MgCdZn4O6 (#146); HSE03; calculated maximum bandgap in the neighbourhood of the Fermi energy 2.386 eV; calculated gap between the highest occupied and lowest unoccupied levels 2.386 eV
ordered ZnSe0.5Te0.5 (#160), neutral Se-site vacancy, 28-atom host supercell; PBE0@PBE; calculated maximum bandgap in the neighbourhood of the Fermi energy 2.709 eV; calculated gap between the highest occupied and lowest unoccupied levels 2.709 eV [expt.: undoped ZnSe0.5Te0.5 (alloy, F-43m): band gap 2.12 eV]
ordered Ge0.2Si0.8 (#160); LDA; calculated maximum bandgap in the neighbourhood of the Fermi energy 0.532 eV; calculated gap between the highest occupied and lowest unoccupied levels 0.532 eV [expt.: Ge0.2Si0.8 (alloy, amorphous): optical gap 1.62 eV (film, hydrogenated (a-Si1-xGex:H), glow discharge)]
Ge2Si5 (#44), neutral Si-on-Ge antisite (site 3 of 4), 28-atom host supercell; PBEsol; calculated maximum bandgap in the neighbourhood of the Fermi energy 0.331 eV; calculated gap between the highest occupied and lowest unoccupied levels 0.331 eV
ordered Mg0.2Hg0.2Zn0.6S (#8), neutral Zn-site vacancy (site 3 of 3), 30-atom host supercell; HSE06 (remark: doubtful: the moment doesn't fit the electron count, so bands are partly filled on this k-mesh); calculated maximum bandgap in the neighbourhood of the Fermi energy 1.913 eV; calculated gap between the highest occupied and lowest unoccupied levels 0.000 eV; cell spin magnetic moment 1 μ_B; maximum local spin moment 0.345 μ_B
β-Si3N4, Ge replacing N (site 1 of 2), on 1 of 16 sublattice sites; AM05 (remark: doubtful); calculated maximum bandgap in the neighbourhood of the Fermi energy 1.164 eV [expt.: undoped Si3N4 (cubic spinel, Fd-3m): band gap 4.8 eV (powder, soft X-ray absorption and emission spectroscopy)]
NaIO2F2 (Cmcm); HSE06; calculated maximum bandgap in the neighbourhood of the Fermi energy 6.004 eV; calculated gap between the highest occupied and lowest unoccupied levels 6.004 eV
LaGaO3 (#74), neutral La-site vacancy, 30-atom host supercell; HSE06; calculated maximum bandgap in the neighbourhood of the Fermi energy 4.140 eV; calculated gap between the highest occupied and lowest unoccupied levels 0.000 eV; cell spin magnetic moment 3 μ_B; maximum local spin moment 0.677 μ_B [expt.: undoped LaGaO3 (Pnma): band gap 4.4 eV]
ordered Sr3Al0.5Ga0.5N3 (#174), neutral N-site vacancy (next to 1 Ga), 28-atom host supercell; PBE0; calculated maximum bandgap in the neighbourhood of the Fermi energy 1.214 eV; calculated gap between the highest occupied and lowest unoccupied levels 0.000 eV
RbBe2BO3F2 (#155); PBE; calculated maximum bandgap in the neighbourhood of the Fermi energy 5.910 eV; calculated gap between the highest occupied and lowest unoccupied levels 5.910 eV [expt.: optical gap 7.75 eV (UV absorption edge)]
ordered SnS0.5Se1.5 (#10), Cl replacing S, on 1 of 4 sublattice sites; PBE+D3(BJ); calculated maximum bandgap in the neighbourhood of the Fermi energy 0.367 eV; calculated gap between the highest occupied and lowest unoccupied levels 0.000 eV
ordered Ga0.5Al1.5O3 (#146), Sn replacing Ga, on 1 of 4 sublattice sites; r2SCAN; calculated maximum bandgap in the neighbourhood of the Fermi energy 3.789 eV; calculated gap between the highest occupied and lowest unoccupied levels 0.342 eV [expt.: Ga0.5Al1.5O3 (alloy, R-3c): band gap 7.88 eV (film, XPS energy-loss onset)]
AlBN2 (#115), Si replacing N, on 1 of 16 sublattice sites; PBEsol; calculated maximum bandgap in the neighbourhood of the Fermi energy 1.399 eV; calculated gap between the highest occupied and lowest unoccupied levels 0.000 eV
ordered Ge1.5Si1.5N4 (#6), neutral Si-site vacancy (site 2 of 3), 42-atom host supercell; PBE+D3 (remark: doubtful: the moment doesn't fit the electron count, so bands are partly filled on this k-mesh); calculated maximum bandgap in the neighbourhood of the Fermi energy 2.301 eV; calculated gap between the highest occupied and lowest unoccupied levels 0.000 eV
rock-salt CdS (#225), neutral S-site vacancy, 32-atom host supercell; r2SCAN+D3(BJ); calculated maximum bandgap in the neighbourhood of the Fermi energy 0.250 eV; calculated gap between the highest occupied and lowest unoccupied levels 0.000 eV [expt.: undoped CdS (phase not stated): band gap 2.4 eV (direct, bulk)]
ordered HfGe0.5Si0.5O4 (#82); PBE0; calculated maximum bandgap in the neighbourhood of the Fermi energy 6.878 eV; calculated gap between the highest occupied and lowest unoccupied levels 6.878 eV